With r²SCAN+rVV10, we obtain for WVS2Se2 [P3m1] a density of states within about 0.4 eV of the Fermi level of 0.171 states/eV per atom, a spin polarisation near the Fermi level of -33.00 % and a largest spin moment on one atom of 0.999 μB. With SCAN, we obtain for Li substituting for Zn in Cd3ZnS3Se [Pm] (1 in 4) (remark: doubtful: it includes the strain energy of another functional's geometry) a substitution energy of 0.4 eV. With PBEsol, we obtain for the (10-10) surface of wurtzite SiGe [P63mc] (6.8 Å film, hydrogen-capped) an electron affinity of 3.4 eV. Calculations on the neutral point defect Co_{Zr} in ZrCo2 [No. 227] (24-atom supercell, Co-rich conditions) with SevenNet-0 (machine-learned potential) yield a defect formation energy of 0.0 eV. Calculations on a two-dimensional (2D) nanosheet of SiV2MoO10 [No. 81] (layer number N = 1) with vdW-DF-C09 yield an energy of formation of -2.2 eV per atom. Calculations on Sn5Si3 [P-43m] with RPBE yield a shear modulus (Hill average) of 30.32 GPa, a Young's modulus (Hill average) of 74.39 GPa, a highest zone-centre vibration of the computed cell of 310.9 cm⁻¹ and an energy of mixing from Si and Sn in the Fd-3m structure of 152.6 meV/atom. Calculations on HfTiV2O8 [No. 21] with AM05 yield a net moment of 0.2 μB per atom. Calculations on Pb4SnSe4Te [R3m] with PBEsol yield a volume of 29 Å³ per atom. With HSEsol, we obtain for a two-dimensional (2D) nanosheet of SnSSe [No. 156] (2-layer) a calculated band gap of 1.5 eV. In the lab, SnSSe (alloy, P-3m1) shows a band gap of 1.59 eV (nanostructure, diffuse reflectance). With PBEsol, we obtain for a (10-10) film of NiZnSn2 (about 7 Å thick, with In for the outermost Sn) a work function of 3.9 eV. With PBEsol, we obtain for a (11-20) slab of Ca2NBr [No. 166] (7.3-Å-thick slab) an electron affinity of 1.8 eV. With PBEsol+D3, we obtain for a (110) slab of Sn2F3I [No. 63] (8.1-Å-thick slab) a surface energy of 0.3 J/m². With LDA, we obtain for a (110) slab of rutile TiO2 [No. 136] (12.9-Å-thick slab) a calculated band gap of 2.0 eV. When bulk TiO2 (rutile, P42/mnm) is measured, the band gap is 3.0 eV (bulk). Calculations on the point defect Al_{Zn} (site 5 of 6) in Zn6S4SeTe [No. 156] (Al doping level: 16.7%) with HSEsol yield a calculated gap between filled and empty levels of 0.000 eV. Calculations on the (11-20) surface of TaNbN2 [P-6m2] (7.4 Å film) with LDA yield a density of states within about 0.2 eV of the Fermi level of 0.506 states/eV per atom. Calculations on a two-dimensional (2D) nanosheet of CdCl2 [No. 166] (2-layer) with revPBE+D3(BJ) yield an ionization potential of 7.9 eV. With r2SCAN, we obtain for the point defect Ag_{Cd} in hexagonal CdS (1 out of 18) a substitution energy of 2.4 eV. Calculations on the neutral point defect Vac_{Se} (next to 3 Ta) in TaWSe4 [No. 187] (24-atom supercell, elemental reference states) with PBE+D3(BJ) yield a defect formation energy of 2.9 eV. Calculations on a (100) slab of Ag3Sb [No. 59] (9.6-Å-thick slab) with PBE yield a work function of 4.3 eV. Calculations on InGa2Bi3 [P3m1] with PBE yield an energy of formation of 0.0 eV per atom. Calculations on a (110) slab of zinc blende InSb [No. 216] (7.0-Å-thick slab) with r2SCAN yield an ionization potential of 4.8 eV. As measured, it has an ionisation energy of 4.77 eV (single crystal, (110) face, 300 K, p-type, 5e14 cm-3, photoelectric emission). With PBE, we obtain for Cs3OCl [No. 194] a density of 3.851 g/cm³, a mean distance to the nearest neighbour of 3.050 Å, a lattice constant a of 7.867 Å, a lattice constant c of 7.243 Å and a mean distance from Cl to its 12 nearest neighbours of 4.131 Å. Calculations on the (100) surface of PtPdF8 [C2] (10.1 Å film) with PBE yield a mean distance to the nearest neighbour of 1.922 Å, a distance between the film's outermost nuclei of 9.797 Å and a shortest distance between two atoms of 1.876 Å. With PBEsol, we obtain for a (001) slab of Ta3V2C5 [No. 71] (7.7-Å-thick slab) a surface energy of 3.8 J/m². With PET-OMat-S (machine-learned potential), we obtain for LiLaBi2 [P4/nmm] an energy of formation of -0.7 eV per atom. With rigid-ion Morse (force field), we obtain for SnSiO4 [No. 47] a highest zone-centre vibration of the computed cell of 988.6 cm⁻¹. Calculations on the (010) surface of Mn2PAs [Pmc21] (5.9 Å film) with PBEsol yield a density of states within about 0.2 eV of the Fermi level of 0.836 states/eV per atom, a spin polarisation near the Fermi level of 5.65 % and a largest spin moment on one atom of 2.607 μB. With MACE-MPA-0+D3(BJ) (machine-learned potential), we obtain for wolframite InTaO4 [No. 13] a volume of 12 Å³ per atom. Experimentally, InTaO4 (P2/c) has a volume of 11.98 Å³/atom (diffraction). Calculations on a (110) slab of MnZn [No. 221] (6.2-Å-thick slab) with SevenNet-0 (machine-learned potential) yield a surface energy of 1.2 J/m². Calculations on InGaSe2 [P3m1] with r²SCAN+D3(BJ) yield a mean electron mass of 0.11 electron masses. Calculations on GaAlAsP [No. 26] with GW (G0W0@PBE) yield a calculated band gap of 2.0 eV. With PBEsol, we obtain for a (11-20) slab of NiHgAl4 [No. 166] (4.1-Å-thick slab) a mean distance to the nearest neighbour of 2.426 Å, a distance between the film's outermost nuclei of 2.584 Å and a shortest distance between two atoms of 2.330 Å.